DFT results

PBE gives CdMo2O8Zn (No. 3) a calculated bandgap of 2.23 eV. r²SCAN predicts that a sheet of antimony(III) sulfide (Sb2S3) (No. 62) (layer count 1) has a calculated bandgap of 1.40 eV. Measurements on bulk Sb2S3 (antimonite, Pnma) find a band gap of 1.7 eV. RPBE gives AlAs3In2 (No. 8) a calculated bandgap of 0.65 eV. PBE predicts that B2Ru3Y (No. 191) has a calculated bandgap of 0.00 eV. When B2Ru3Y (P6/mmm) is measured, the band gap is 0 eV (a metal, no gap). LDA predicts that HfSSe (No. 12) has a calculated bandgap of 0.27 eV. PBE gives an In2PtSr(0 0 1) slab (No. 63) (16.0 Å thick film) a calculated bandgap of 0.00 eV. revPBE gives a NiPtZn2(1 1 0) slab (No. 47) (10.7 Å thick film) a calculated bandgap of 0.00 eV. r²SCAN predicts that chalcopyrite CdGeAs2 (I-42d) (remark: doubtful: the gap is so narrow that the bands may be crossed or inverted) has a calculated bandgap of 0.10 eV. In the lab, it shows a band gap of 0.57 eV. PBE gives a Cu2Pt(1 0 0) slab (No. 139) (5.5 Å thick film) a calculated bandgap of 0.00 eV. HSE06@PBE predicts that an AsGa2P(11-20) slab (No. 156) (3.9 Å thick film) has a calculated bandgap of 2.57 eV. In experiments on bulk AsGa2P (alloy, F-43m), the band gap is 2.0 eV (300 K). HSE06@PBE gives a sheet of SSeW (No. 160) (3L) a calculated bandgap of 0.99 eV. When SSeW (R3m) is measured, the optical gap is 1.84 eV (film, 1 layer, photoluminescence band centre). HSE03 predicts that pyrite titania has a calculated bandgap of 2.54 eV. When TiO2 (anatase, I41/amd) is measured, the band gap is 3.2 eV.